According to HSE06@PBE, Cs2ClBr in R-3m has a calculated VBM–CBM gap of 5.77 eV.
At the revTPSS level, HfTiZr2O8 in I-42m (+2.25% biaxial strain in the (001) plane) shows a calculated VBM–CBM gap of 3.44 eV.
According to PBE+D3(BJ), the tantalum vanadium selenide Ta3VSe8 in P3m1 has a calculated VBM–CBM gap of 0.00 eV.
According to DFT-PBEsol, Fe6CoPdNi2 intermetallic in P4mm (-3% strain applied along the [100] axis) has a calculated VBM–CBM gap of 0.00 eV.
According to WC, the magnesium cadmium zinc oxide MgCdZnO3 in P3m1 (uniaxial strain ∥ [1-100]: +1.5%, transverse dimensions constant) has a calculated VBM–CBM gap of 0.88 eV.
At the DFT-PBEsol level, the gallium aluminum nitride GaAlN2 in P3m1 shows a calculated VBM–CBM gap of 2.58 eV.
According to PBE0@PBE, the potassium magnesium hafnium oxide K2MgHfO4 in C2/m (-2% strain applied along the [001] axis) has a calculated VBM–CBM gap of 6.28 eV.
According to HSE06@PBE, TaNbO5 in Pmm2 has a calculated VBM–CBM gap of 3.87 eV.
At the DFT (r2SCAN) level, Pt3Ga2Sb2 in C2/m shows a calculated VBM–CBM gap of 0.00 eV.
According to GW (G0W0 from PBEsol), zirconium silicate in P-4m2 has a calculated VBM–CBM gap of 3.56 eV. In the lab, ZrSiO4 (I41/amd) shows a band gap of 7.1 eV (estimate from synchrotron-excited luminescence spectra).
At the DFT-PBEsol level, PtCd2Zn intermetallic in P4/mmm (+1% strain applied along the [001] axis) shows a calculated VBM–CBM gap of 0.00 eV.
According to DFT-PBEsol, a sheet of WSeTe has a calculated VBM–CBM gap of 1.47 eV.
According to DFT-PBEsol, the lanthanum lutetium aluminum oxide LaLuAl2O6 in Imm2 (ε_biax = -1.5% in the (100) plane, all other strains zero) has a calculated VBM–CBM gap of 4.34 eV.
According to GW (G0W0 from LDA), cubic calcium hafnate has a calculated VBM–CBM gap of 5.49 eV.
At the GW (G0W0 from PBE) level, 2H-tungsten diselenide shows a calculated VBM–CBM gap of 1.35 eV. In experiments on it, the band gap is 1.2 eV (2H).
At the DFT-PBE level, TaW intermetallic in Cmmm (uniaxial strain ∥ [001]: -2.25%, transverse dimensions constant) shows a calculated VBM–CBM gap of 0.00 eV.